Simulation summary

AgBiPCl, sulfur replacing phosphorus (S_P) in a sheet, 25% S-doped, at an in-plane biaxial strain of +1%; PBEsol; theoretical gap between filled and empty levels: 0.000 eV
trigonal GeSiC [P3m1], (11-20)-oriented surface, t_film = 8.3 Å; PBEsol (remark: doubtful: it includes the strain energy of another functional's geometry); surface energy: 0.99 J/m²
B2 NiAl [Pm-3m], (110)-oriented surface, t_film = 10.2 Å; LDA; work function: 4.83 eV; vs expt.: work function = 4.8 eV (single crystal, (110) face)
hexagonal InTe [P-6m2], 2D form, N = 2 layers; r2SCAN+D3(BJ); cleavage energy: 0.24 J/m²
orthorhombic ordered Ta0.5Nb0.5Sb [Imm2], tungsten replacing tantalum (W_Ta), with 20% tungsten; PBEsol; lattice constant a: 3.690 Å; lattice constant b: 3.702 Å; lattice constant c: 12.02 Å; mean distance from the doped site to its 6 nearest neighbours: 2.754 Å; change in volume per atom: -0.775 %
Bi3SbTe6, neutral tellurium vacancy (V_Te) (site 1 of 6) in a sheet, supercell size: 20 atoms; LDA (remark: doubtful); ionization energy: 5.16 eV
rutile GeO2 [P42/mnm], silver replacing germanium (Ag_Ge), 1-in-8 doping, with -2% equibiaxial strain parallel to (001); PBE+D3 (remark: doubtful); net spin moment of the cell: 0.500 μB; largest spin moment on one atom: 0.177 μB
ZnSiN2 [R3m], (11-20) surface, 9.3 Å film; PBE+D3 (remark: doubtful: it includes the strain energy of another functional's geometry); surface energy: 1.30 J/m²
trigonal LaY [P3m1], (11-20)-oriented surface, t_film = 3.7 Å; vdW-DF2; work function: 2.08 eV
In, (001) film, about 12 Å thick, with Au for the outermost In; PBE; work function: 3.80 eV
rhombohedral ordered Ta0.6Nb0.4C [R-3m], neutral tantalum vacancy (V_Ta) (site 2 of 2), 40 atoms per supercell, pure elements as reference; PBE; formation energy: 4.54 eV
monoclinic ordered Mg0.25Zn0.75O [Cm], (010)-oriented surface, t_film = 8.1 Å; MACE-MPA-0+D3(BJ) (machine-learned potential); surface energy: 1.36 J/m²
rock-salt PbSe [Fm-3m], (110)-oriented surface, t_film = 8.6 Å; PBE (remark: doubtful: it includes the strain energy of another functional's geometry); surface energy: 0.25 J/m²
AlGaP2O8 [C2]; HSE06; theoretical band gap: 6.90 eV
PtCu5 [C2/m], (100) surface, 15.7 Å film; r²SCAN; mean distance to the nearest neighbour: 2.500 Å; distance between the film's outermost nuclei: 13.84 Å; shortest distance between two atoms: 2.436 Å
trigonal HfTi2Si3C6 [P31m], neutral titanium vacancy (V_Ti), 36 atoms per supercell, pure elements as reference; PBEsol (remark: doubtful: it includes the strain energy of another functional's geometry); formation energy: 7.68 eV
FeSi-type RuSi [P213], neutral Ru-on-Si antisite, 32-atom cell, Si-rich; PET-OMat-S (machine-learned potential); formation energy: 3.92 eV
PdCuSn2 [R3]; PET-MAD-S 1.6 (machine-learned potential); formation energy: -0.23 eV per atom
orthorhombic ordered Ga0.5Al0.5N [Pmc21], (010)-oriented surface, t_film = 16.3 Å; PBEsol; surface energy: 1.84 J/m²
monoclinic Ag3AuAs4O12 [C2]; PBE; density: 4.782 g/cm³; mean distance to the nearest neighbour: 1.790 Å; lattice constant a: 12.73 Å; lattice constant b: 11.64 Å; lattice constant c: 5.140 Å; β of the conventional cell: 112.7 °
orthorhombic ordered Ba0.5Ca0.5Si2 [C2221]; PBEsol; volume: 23.0 Å³ per atom
TaMoS4 [P-6m2], neutral Mo-on-S antisite (next to 3 Mo), 24-atom cell, from the pure elements; PET-MAD-S 1.6 (machine-learned potential) (remark: doubtful: it includes the strain energy of another functional's geometry); formation energy: 3.88 eV
orthorhombic HfSnO4 [Cmmm], (010)-oriented surface, t_film = 3.4 Å; MACE-MPA-0 (machine-learned potential); surface energy: 1.60 J/m²
strontiofluorite (SrF2); WC; theoretical smallest direct gap: 7.007 eV
hexagonal Ni3Sn; SevenNet-0 (machine-learned potential); formation energy: -0.20 eV per atom; vs expt.: formation enthalpy = -99.6 kJ/mol (LT, 298 K, nominal composition Ni0.74Sn0.26, tin solution calorimetry)
hexagonal ordered In0.5Ga0.5S [P63mc], 2D form, N = 2 layers; r2SCAN+D3(BJ) (remark: doubtful); ionization energy: 6.67 eV
rhombohedral Zr3WTiC5 [R3m], neutral carbon vacancy (V_C) (site 5 of 5), supercell size: 30 atoms; r²SCAN (remark: doubtful: the cells may differ in a second way, such as a distortion that only some of them made, so their differences needn't come from the stated change); largest shift of a host atom: 0.259 Å
rhombohedral MgCd3S2Te2 [R3m], (11-20)-oriented surface, t_film = 10.8 Å; PET-OMAD-S (machine-learned potential); surface energy: 0.26 J/m²
ZrTiInC [P-6m2], neutral In vacancy (next to 6 In and 6 Zr), 32-atom cell, from the pure elements; PBEsol; formation energy: 2.61 eV
Ni2Au [C2/m]; PBE; lattice constant a: 13.77 Å; lattice constant b: 2.734 Å; lattice constant c: 4.515 Å; density: 12.94 g/cm³; mean distance to the nearest neighbour: 2.577 Å; β of the conventional cell: 108.3 °
tetragonal NbAs [I41md], (110)-oriented surface, t_film = 8.5 Å; MACE-MPA-0 (machine-learned potential); surface energy: 1.67 J/m²
tetragonal ThGeSe [I4/mmm]; SCAN (remark: doubtful: it includes the strain energy of another functional's geometry); formation energy: -1.42 eV per atom